Computed values

We ran r2SCAN on VNi3 [P63/mmc] and found that its ρ_calc is 8.674 g/cm3, its mean nearest-neighbor separation is 2.464 Å, its unit-cell edge length a is 4.937 Å, its unit-cell parameter c is 4.117 Å and its ⟨d_NN⟩ (Ni site, 12-fold coordination) is 2.486 Å. We ran r2SCAN on LaFeGa5 [P4/mmm, no. 123] (remark: not the ground state; doubtful) and found that its ρ_calc is 6.932 g/cm3, its mean nearest-neighbor separation is 2.649 Å, its unit-cell edge length a is 4.307 Å, its unit-cell parameter c is 7.017 Å and its ⟨d_NN⟩ (Fe site, 8-fold coordination) is 2.490 Å. When Ag2ReCl6 [Fm-3m] is calculated with r2SCAN, the ρ_calc is 4.836 g/cm3, the mean nearest-neighbor separation is 2.565 Å, the unit-cell edge length a is 9.451 Å and the ⟨d_NN⟩ (Ag site, 12-fold coordination) is 3.342 Å. When SrTa2P2O11 [Cm] is calculated with HSE06, the ρ_calc is 5.116 g/cm3, the mean nearest-neighbor separation is 1.696 Å, the unit-cell edge length a is 8.961 Å, the cell parameter along the b axis is 5.261 Å, the unit-cell parameter c is 9.895 Å and the interaxial angle β in the conventional cell is 106.9 deg. We ran r2SCAN on TaSi3C4 [R3m, no. 160] and found that its ρ_calc is 5.746 g/cm3, its mean nearest-neighbor separation is 1.920 Å, its unit-cell edge length a is 3.143 Å, its unit-cell parameter c is 31.73 Å and its ⟨d_NN⟩ (Ta site, 4-fold coordination) is 2.069 Å. When Mg3Hg4Se2Te5 [R3m, no. 160] is calculated with r2SCAN, the ρ_calc is 6.083 g/cm3, the mean nearest-neighbor separation is 2.740 Å, the unit-cell edge length a is 4.525 Å, the unit-cell parameter c is 77.20 Å and the ⟨d_NN⟩ (Mg site, 4-fold coordination) is 2.719 Å. When MgBe3Se4 [P-43m, no. 215] ((001)-plane biaxial strain: +1.5%) is calculated with HSE06, the ρ_calc is 3.911 g/cm3, the mean nearest-neighbor separation is 2.306 Å, the min. Be–1NN distance is 2.277 Å, the maximum first-shell Be–neighbour separation r_max is 2.286 Å and the ε_zz (z normal to the (001) plane) is -1.478 %. When FeRh2In [P4/mmm] (P4/mmm order with 67% unlike pairs) is calculated with PBEsol, the ρ_calc is 10.65 g/cm3 and the mean nearest-neighbor separation is 2.672 Å. When C3H5AuFAs [P21/m] is calculated with r²SCAN+D3(BJ), the ρ_calc is 5.250 g/cm3, the mean nearest-neighbor separation is 1.401 Å, the unit-cell edge length a is 4.571 Å, the cell parameter along the b axis is 3.911 Å, the unit-cell parameter c is 11.76 Å and the interaxial angle β in the conventional cell is 92.79 deg. We ran r2SCAN on SrLaCu2Ge12 [I4/mmm, no. 139] and found that its ρ_calc is 6.186 g/cm3, its mean nearest-neighbor separation is 2.596 Å, its unit-cell edge length a is 7.028 Å, its unit-cell parameter c is 13.32 Å and its ⟨d_NN⟩ (Ge site, 5-fold coordination) is 2.633 Å. We ran r2SCAN on Sr2Au2Bi [Immm, no. 71] and found that its ρ_calc is 9.027 g/cm3, its mean nearest-neighbor separation is 3.032 Å, its unit-cell edge length a is 4.785 Å, its cell parameter along the b axis is 6.848 Å, its unit-cell parameter c is 8.738 Å and its shortest interatomic distance involving Au is 2.759 Å. When Ni2Pd8Ga [C2/m, no. 12] (ferromagnetic (110) sheets with alternating magnetization) is calculated with PBEsol, the ρ_calc is 11.38 g/cm3 and the mean nearest-neighbor separation is 2.609 Å. We ran PBEsol on Co8RuIr [P3m1, no. 156] and found that its ρ_calc is 11.32 g/cm3, its mean nearest-neighbor separation is 2.444 Å, its unit-cell edge length a is 2.550 Å, its unit-cell parameter c is 19.92 Å and its ⟨d_NN⟩ (Ru site, 12-fold coordination) is 2.537 Å. When La3Sc3P2As3Sb [Cm] is calculated with PBEsol, the ρ_calc is 5.412 g/cm3, the mean nearest-neighbor separation is 2.777 Å, the unit-cell edge length a is 17.76 Å, the cell parameter along the b axis is 4.118 Å, the unit-cell parameter c is 8.270 Å and the interaxial angle β in the conventional cell is 103.1 deg. In experiments on SrAgTeF (P4/nmm), a = 4.34 Å. We ran PBEsol on SrAgTeF [P4/nmm] and found that its ρ_calc is 6.500 g/cm3, its mean nearest-neighbor separation is 2.682 Å, its unit-cell edge length a is 4.297 Å, its unit-cell parameter c is 9.465 Å and its ⟨d_NN⟩ (Sr site, 4-fold coordination) is 2.514 Å. We ran PBEsol on Rh5Cu [P-3m1, no. 164] and found that its ρ_calc is 12.09 g/cm3, its mean nearest-neighbor separation is 2.634 Å, its unit-cell edge length a is 2.665 Å, its unit-cell parameter c is 12.91 Å and its ⟨d_NN⟩ (Cu site, 12-fold coordination) is 2.636 Å. Experimentally, InP (F-43m) has a density of 4.787 g/cm³ (300 K). When NaCl-type InP is calculated with r2SCAN, the ρ_calc is 5.837 g/cm3, the mean nearest-neighbor separation is 2.747 Å, the unit-cell edge length a is 5.495 Å and the ⟨d_NN⟩ (P site, 6-fold coordination) is 2.747 Å. When NiMgAs [F-43m, no. 216] is calculated with PBEsol, the ρ_calc is 5.596 g/cm3, the mean nearest-neighbor separation is 2.478 Å, the unit-cell edge length a is 5.723 Å and the ⟨d_NN⟩ (Mg site, 4-fold coordination) is 2.478 Å. We ran PBEsol on FeNi4Zn2Sn [P4/mmm, no. 123] (remark: not the ground state) and found that its ρ_calc is 9.118 g/cm3, its mean nearest-neighbor separation is 2.486 Å, its unit-cell edge length a is 3.993 Å and its ⟨d_NN⟩ (Ni site, 14-fold coordination) is 2.690 Å. When vacancy-ordered double perovskite Rb2SeBr6 is calculated with HSE06, the ρ_calc is 3.904 g/cm3, the mean nearest-neighbor separation is 2.839 Å, the unit-cell edge length a is 10.74 Å and the mean radius of the first coordination shell around the bromine site is 2.565 Å. We ran HSE06 on Li3NbS2Se2 [Cc, no. 9] (ordered Cc structure with 53% unlike-atom pairs) and found that its ρ_calc is 2.372 g/cm3, its mean nearest-neighbor separation is 2.383 Å, its unit-cell edge length a is 14.87 Å, its cell parameter along the b axis is 8.727 Å, its unit-cell parameter c is 8.734 Å and its interaxial angle β in the conventional cell is 123.9 deg. We ran r2SCAN on SiGe7 [P-4m2, no. 115] and found that its ρ_calc is 4.965 g/cm3, its mean nearest-neighbor separation is 2.437 Å, its unit-cell edge length a is 3.989 Å, its unit-cell parameter c is 11.28 Å and its ⟨d_NN⟩ (Si site, 4-fold coordination) is 2.416 Å. When TaSn2Pt2S10 [C2/m] is calculated with r²SCAN+D3(BJ), the ρ_calc is 5.995 g/cm3, the mean nearest-neighbor separation is 2.441 Å, the unit-cell edge length a is 30.63 Å, the cell parameter along the b axis is 3.587 Å, the unit-cell parameter c is 5.694 Å and the interaxial angle β in the conventional cell is 90.29 deg. When HfTiNi [Pnma] is calculated with r2SCAN, the ρ_calc is 9.596 g/cm3, the mean nearest-neighbor separation is 2.451 Å, the unit-cell edge length a is 6.377 Å, the cell parameter along the b axis is 4.209 Å, the unit-cell parameter c is 7.351 Å and the mean radius of the first coordination shell around the hafnium site is 2.571 Å. We ran rVV10 on Au2ClF3 [P-1, no. 2] and found that its ρ_calc is 7.329 g/cm3, its mean nearest-neighbor separation is 2.105 Å, its unit-cell edge length a is 5.967 Å, its cell parameter along the b axis is 6.390 Å and its unit-cell parameter c is 6.506 Å. When Sc3InN4 [Pm-3m] (-1% biaxial strain in the (001) plane) is calculated with PBEsol, the ρ_calc is 5.557 g/cm3, the mean nearest-neighbor separation is 2.239 Å, the min. N–1NN distance is 2.239 Å, the maximum first-shell N–neighbour separation r_max is 2.277 Å and the ε_zz (z normal to the (001) plane) is 0.672 %. When NbVRh6 [P-6m2] is calculated with PBEsol, the ρ_calc is 11.50 g/cm3, the mean nearest-neighbor separation is 2.666 Å, the unit-cell edge length a is 5.415 Å, the unit-cell parameter c is 4.329 Å and the ⟨d_NN⟩ (Rh site, 12-fold coordination) is 2.688 Å. When PbTiSe3 [Amm2, no. 38] is calculated with r2SCAN, the ρ_calc is 5.980 g/cm3, the mean nearest-neighbor separation is 2.484 Å, the unit-cell edge length a is 4.871 Å, the cell parameter along the b axis is 7.144 Å, the unit-cell parameter c is 7.851 Å and the ⟨d_NN⟩ (Ti site, 6-fold coordination) is 2.624 Å. When NaSr2Fe2N3 [Cc, no. 9] is calculated with r2SCAN, the ρ_calc is 4.468 g/cm3, the mean nearest-neighbor separation is 2.108 Å, the unit-cell edge length a is 6.503 Å, the cell parameter along the b axis is 11.44 Å, the unit-cell parameter c is 7.033 Å and the interaxial angle β in the conventional cell is 90.48 deg. When TiSn2S4Se2 [Cm, no. 8] is calculated with HSE06+D3, the ρ_calc is 4.477 g/cm3, the mean nearest-neighbor separation is 2.514 Å, the unit-cell edge length a is 13.88 Å, the cell parameter along the b axis is 3.622 Å, the unit-cell parameter c is 8.819 Å and the interaxial angle β in the conventional cell is 107.0 deg. We ran r2SCAN on Ba3SrRh2O8 [P-3m1, no. 164] and found that its ρ_calc is 5.732 g/cm3, its mean nearest-neighbor separation is 2.093 Å, its unit-cell edge length a is 5.941 Å, its unit-cell parameter c is 7.898 Å and its ⟨d_NN⟩ (Sr site, 6-fold coordination) is 2.361 Å. We ran r2SCAN on PbSn5Se6 [C2/m, no. 12] and found that its ρ_calc is 6.382 g/cm3, its mean nearest-neighbor separation is 2.993 Å, its unit-cell edge length a is 7.411 Å, its cell parameter along the b axis is 12.82 Å, its unit-cell parameter c is 7.404 Å and its interaxial angle β in the conventional cell is 109.5 deg.